{"compound": "orthorhombic MgCdZn₄O₆", "space_group": "Pmm2", "method": "PBEsol", "cell volume per atom [Å³ per atom]": 12}
{"compound": "hexagonal CsAgTe", "space_group": "P-6m2", "method": "r2SCANh", "cell volume per atom [Å³ per atom]": 38}
{"compound": "orthorhombic Hf₃NbC₄", "space_group": "Cmmm", "method": "PBEsol", "cell volume per atom [Å³ per atom]": 12}
{"compound": "orthorhombic AlNbO₄", "space_group": "Pnc2", "system": "+0.8% uniaxial deformation along [100]", "method": "TM", "cell volume per atom [Å³ per atom]": 10}
{"compound": "rhombohedral SrNiAuZn", "space_group": "R3m", "method": "r2SCAN", "cell volume per atom [Å³ per atom]": 21}
{"compound": "LaLuNb2S8", "space_group": "I-4", "method": "TM", "cell volume per atom [Å³ per atom]": 23}
{"compound": "rhombohedral K₃MoO₃F₃", "space_group": "R3", "method": "r2SCAN", "cell volume per atom [Å³ per atom]": 17}
{"compound": "MgSiO₃ post-perovskite", "method": "MACE-MPA-0+D3(BJ) (machine-learned potential)", "cell volume per atom [Å³ per atom]": 8, "experimental value": "MgSiO3 (Pbca): volume = 10.40 Å³/atom (diffraction)"}
{"compound": "orthorhombic TaW₂Cr", "space_group": "Imm2", "method": "HSEsol", "cell volume per atom [Å³ per atom]": 15}
{"compound": "tetragonal ScPbO₂Cl", "space_group": "I4mm", "method": "r2SCAN", "cell volume per atom [Å³ per atom]": 18}
{"compound": "Ga2Al2Te3S3", "space_group": "Cm", "method": "HSE06+D3(BJ)", "cell volume per atom [Å³ per atom]": 23}
{"compound": "In2Ga2PSb3", "space_group": "P3m1", "method": "r2SCAN+rVV10", "cell volume per atom [Å³ per atom]": 29}
{"compound": "orthorhombic NbTa₂Ru₃", "space_group": "Cmmm", "method": "PBEsol", "cell volume per atom [Å³ per atom]": 16}
{"compound": "tetragonal Y₃AgZn₂", "space_group": "P4/mmm", "method": "HSEsol", "cell volume per atom [Å³ per atom]": 23}
{"compound": "trigonal BaTa₂O₆", "space_group": "P-31m", "method": "PBEsol", "cell volume per atom [Å³ per atom]": 15}
{"compound": "monoclinic Ba₂YZrO₆", "space_group": "C2/m", "system": "ε_biax = -2.4% in the (001) plane", "method": "r2SCAN", "cell volume per atom [Å³ per atom]": 15}
{"compound": "Rb2KTlCl4", "space_group": "P2/m", "method": "MACE-MPA-0 (machine-learned potential)", "cell volume per atom [Å³ per atom]": 36}
{"compound": "tetragonal BSi₂As", "space_group": "I-42d", "method": "MACE-MPA-0 (machine-learned potential)", "cell volume per atom [Å³ per atom]": 16}
{"compound": "orthorhombic NbMo₅PtAg", "space_group": "Pmm2", "method": "r2SCAN+SOC", "cell volume per atom [Å³ per atom]": 16}
{"compound": "rock-salt ScN", "space_group": "Fm-3m", "method": "HISS", "cell volume per atom [Å³ per atom]": 11, "experimental value": "volume = 10.94 Å³/atom (diffraction)"}
{"compound": "Zr3InB4", "space_group": "Pmmm", "method": "MACE-MPA-0 (machine-learned potential)", "cell volume per atom [Å³ per atom]": 14}
{"compound": "trigonal Si₃GeSn₂", "space_group": "P3m1", "method": "r2SCAN-L", "cell volume per atom [Å³ per atom]": 25}
{"compound": "Sn", "space_group": "I4/mmm", "method": "r2SCAN", "cell volume per atom [Å³ per atom]": 37, "experimental value": "Sn (I41/amd): volume = 27.06 Å³/atom (298 K, diffraction)"}
{"compound": "rhombohedral ordered Ga₀.₅Al₀.₅O", "space_group": "R-3m", "method": "PBEsol", "cell volume per atom [Å³ per atom]": 10}
{"compound": "NaCuGa2O4", "space_group": "P-6m2", "method": "WC", "cell volume per atom [Å³ per atom]": 12}
{"compound": "rhombohedral Nb₂Mn₃Si", "space_group": "R-3m", "method": "HSE06", "remark": "doubtful: the cells may be in different spin or electronic states, so their differences needn't come from the stated change", "cell volume per atom [Å³ per atom]": 16}
{"compound": "Ti2NbSn", "space_group": "Fm-3m", "method": "PET-OMat-S (machine-learned potential)", "cell volume per atom [Å³ per atom]": 18}
{"compound": "cubic WSi", "space_group": "P2₁3", "method": "r2SCAN", "cell volume per atom [Å³ per atom]": 14}
{"compound": "1T-NbTe₂", "system": "+0.75% uniaxial deformation along [11-20]", "method": "rVV10", "cell volume per atom [Å³ per atom]": 28, "experimental value": "unstrained NbTe2 (C2/m): volume = 26.20 Å³/atom (diffraction)"}
{"compound": "Sr4MgAg", "space_group": "P4/mmm", "method": "PBEsol", "cell volume per atom [Å³ per atom]": 38}
{"compound": "monoclinic BaPO₃", "space_group": "C2/m", "method": "MACE-MPA-0 (machine-learned potential)", "cell volume per atom [Å³ per atom]": 14}
{"compound": "SnCl2", "space_group": "C2/m", "system": "+1.2% biaxial strain in the (100) plane", "method": "r2SCAN+rVV10", "cell volume per atom [Å³ per atom]": 27, "experimental value": "unstrained SnCl2 (Pnma): volume = 26.49 Å³/atom (diffraction)"}